{"compound": "MgLa2GaN", "space_group": "No. 123", "method": "AM05", "lowest Γ-point phonon frequency excluding acoustic modes (imaginary reported as negative) [1/cm]": 56.03}
{"compound": "Ta2W", "space_group": "No. 129", "method": "EAM (force field)", "lowest Γ-point phonon frequency excluding acoustic modes (imaginary reported as negative) [1/cm]": 77.85}
{"compound": "ScZrBi", "space_group": "No. 129", "method": "PBEsol", "lowest Γ-point phonon frequency excluding acoustic modes (imaginary reported as negative) [1/cm]": 63.64}
{"compound": "BaAgIn6", "space_group": "No. 123", "method": "PBEsol", "lowest Γ-point phonon frequency excluding acoustic modes (imaginary reported as negative) [1/cm]": 20.08, "phonon-limited basal-plane resistivity at 300 K [μΩ·cm]": 19.04, "c-axis electron-phonon resistivity at 300 K [μΩ·cm]": 41.11, "electron-phonon coupling strength λ": 0.427, "electron mean free path at 300 K [nm]": 9.397}
{"compound": "TiSe", "space_group": "P-6m2", "method": "r2SCAN", "lowest Γ-point phonon frequency excluding acoustic modes (imaginary reported as negative) [1/cm]": 254.8}
{"compound": "CoPt2Ni", "space_group": "No. 10", "system": "(001) in-plane biaxial strain of +2.4%", "method": "r2SCAN", "lowest Γ-point phonon frequency excluding acoustic modes (imaginary reported as negative) [1/cm]": 82.41}
{"compound": "FeS", "space_group": "No. 194", "method": "HSEsol", "lowest Γ-point phonon frequency excluding acoustic modes (imaginary reported as negative) [1/cm]": 157.3}
{"compound": "Eu2PdCuP2", "space_group": "P-6m2", "method": "r2SCAN", "lowest Γ-point phonon frequency excluding acoustic modes (imaginary reported as negative) [1/cm]": 77.17}
{"compound": "Au2CdGeSe2S2", "space_group": "No. 1", "method": "MACE-MPA-0 (machine-learned potential)", "lowest Γ-point phonon frequency excluding acoustic modes (imaginary reported as negative) [1/cm]": 35.21}
{"compound": "CaLa2Ga3", "space_group": "No. 123", "system": "-1.2% [001] uniaxial strain", "method": "r2SCAN", "lowest Γ-point phonon frequency excluding acoustic modes (imaginary reported as negative) [1/cm]": 56.22}
{"compound": "HfNbNi", "space_group": "No. 46", "method": "SevenNet-0 (machine-learned potential)", "lowest Γ-point phonon frequency excluding acoustic modes (imaginary reported as negative) [1/cm]": 75.47}
{"compound": "V2B3", "space_group": "No. 63", "system": "+3% [100] uniaxial strain, lateral dimensions fixed", "method": "PET-OMat-S (machine-learned potential)", "lowest Γ-point phonon frequency excluding acoustic modes (imaginary reported as negative) [1/cm]": 176.6}
{"compound": "ScN", "space_group": "No. 160", "experiment": "ScN (Fm-3m): electronic permittivity 8.3 (film, spectroscopic ellipsometry), refractive index 2.46", "method": "PBEsol", "lowest Γ-point phonon frequency excluding acoustic modes (imaginary reported as negative) [1/cm]": 86.27, "average electronic part of the relative permittivity": 6.723, "zero-frequency electronic refractive index (directional average)": 2.593, "birefringence n∥ − n⊥ relative to the optic axis": 0.060}
{"compound": "ZrTi2CdIn2", "space_group": "No. 139", "method": "r2SCAN", "lowest Γ-point phonon frequency excluding acoustic modes (imaginary reported as negative) [1/cm]": 74.42}
{"compound": "YRhC2", "space_group": "No. 38", "system": "+2% [010] uniaxial strain", "method": "PET-MAD-S 1.6 (machine-learned potential)", "lowest Γ-point phonon frequency excluding acoustic modes (imaginary reported as negative) [1/cm]": 162.3}
{"compound": "ZrCo2P2", "space_group": "No. 139", "method": "MACE-MPA-0 (machine-learned potential)", "lowest Γ-point phonon frequency excluding acoustic modes (imaginary reported as negative) [1/cm]": 112.2}
{"compound": "Mg6ZnO7", "space_group": "No. 166", "method": "PET-MAD-S 1.6 (machine-learned potential)", "lowest Γ-point phonon frequency excluding acoustic modes (imaginary reported as negative) [1/cm]": 93.84, "lattice thermal conductivity at 300 K, averaged over x, y and z [W m-1 K-1]": 14.79, "lattice thermal conductivity κ⊥ (normal to c) at 300 K [W m-1 K-1]": 17.72, "c-axis phonon thermal conductivity κph at T = 300 K [W m-1 K-1]": 8.938, "isotopically pure lattice thermal conductivity κ_pure at 300 K, averaged over x, y and z [W m-1 K-1]": 15.71}
{"compound": "MoN", "space_group": "No. 194", "method": "HISS", "lowest Γ-point phonon frequency excluding acoustic modes (imaginary reported as negative) [1/cm]": 132.3}
{"compound": "MgCd4Se5", "space_group": "I-4", "method": "PBEsol", "lowest Γ-point phonon frequency excluding acoustic modes (imaginary reported as negative) [1/cm]": 46.76}
{"compound": "α-GeSe", "space_group": "Pnma", "system": "-0.5% uniaxial strain along [010]", "method": "r2SCAN+rVV10", "lowest Γ-point phonon frequency excluding acoustic modes (imaginary reported as negative) [1/cm]": 32.99}
{"compound": "beta-GaS", "space_group": "P63/mmc", "system": "+1% uniaxial strain along [11-20]", "method": "optB88-vdW", "lowest Γ-point phonon frequency excluding acoustic modes (imaginary reported as negative) [1/cm]": 33.35}
{"compound": "GaAl5SbAs5", "space_group": "P3m1", "system": "-4.5% biaxial strain in the (0001) plane, other dimensions held", "method": "r2SCAN", "lowest Γ-point phonon frequency excluding acoustic modes (imaginary reported as negative) [1/cm]": 37.49}
{"compound": "Ag3AuTeSe", "space_group": "R3", "system": "+1.6% biaxial strain in the (0001) plane", "method": "PET-MAD-S 1.6 (machine-learned potential)", "lowest Γ-point phonon frequency excluding acoustic modes (imaginary reported as negative) [1/cm]": 42.27}
{"compound": "NbPt2", "space_group": "No. 71", "system": "+3% [010] uniaxial strain", "method": "PBEsol", "lowest Γ-point phonon frequency excluding acoustic modes (imaginary reported as negative) [1/cm]": 99.31}